DFT results

- BiSb3Te6 (P21/m): rMS-RPBEl theoretical direct gap Eg,dir 0.477 eV [expt.: BiSb3Te6 (alloy, R-3m): band gap = 0.17 eV (FTIR absorption edge)]
- VMgI4 (P2/m), free-standing 2D crystal, 2 layers: HSE06+D3 theoretical electronic band gap 3.6 eV